First-principles data

Q: What does PBE+U give for FeCrAsO5 (C2/c)?
A: The formation energy is -1.88 eV per atom.

Task: estimate the DFT-LDA result for Zn3SeTe2 (P3m1).
Answer: bulk modulus 59 GPa

Task: estimate the HSE result for Mg3HgF8 (C2/m).
Answer: theoretical band gap 5.40 eV

Q: What does GGA-PBEsol give for Al2InGaO6 (P-6m2)?
A: The electron effective mass is 0.27 electron masses.

Experiment gives unstrained MgO (Fm-3m) a volume of 9.34 Å³/atom (296 K, diffraction).
Q: What does rigid-ion Morse (force field) give for MgO (P42/mnm) (-1% uniaxial strain along [001])?
A: The volume is 12.6 Å³ per atom.

When MgTiO3 (ilmenite structure, R-3) is measured, the longitudinal speed of sound is 8.38 km/s (polycrystal).
Q: What does GGA-PBEsol give for MgTiO3 (C2/m)?
A: The hole mass (harmonic mean over directions) is 2.151 m_e, the shear modulus (Hill average) is 67.77 GPa, the Young's modulus (Hill average) is 177.8 GPa, the Poisson's ratio (Hill average) is 0.312 and the longitudinal speed of sound in a polycrystal is 8.040 km/s.

Task: estimate the GGA-PBE result for VAg3 (Pm-3m).
Answer: formation energy 0.33 eV per atom

Q: What does r²SCAN give for HfTiSe4 (I4_1/amd)?
A: The volume is 25.8 Å³ per atom.

Q: What does rigid-ion Morse (force field) give for Ba2SrZr3O9 (P4/mmm) (remark: without LO-TO splitting)?
A: The highest zone-center phonon is 880 cm⁻¹.

Q: What does GGA-PBE give for AuFeV2O7 (C2) (+0.5% biaxial strain in the (001) plane)?
A: The volume is 13.4 Å³ per atom.

Task: estimate the MACE-MPA-0 (machine-learned potential) result for BaLi9Co2 (P6/mmm).
Answer: formation energy 0.25 eV per atom

Q: What does GGA-PBEsol give for TaNbO5 (Pmm2) (+5.4% shear deformation between [010] and [100])?
A: The energy relative to the unstrained cell is 2.537 meV/atom and the shear stress is 1.077 GPa.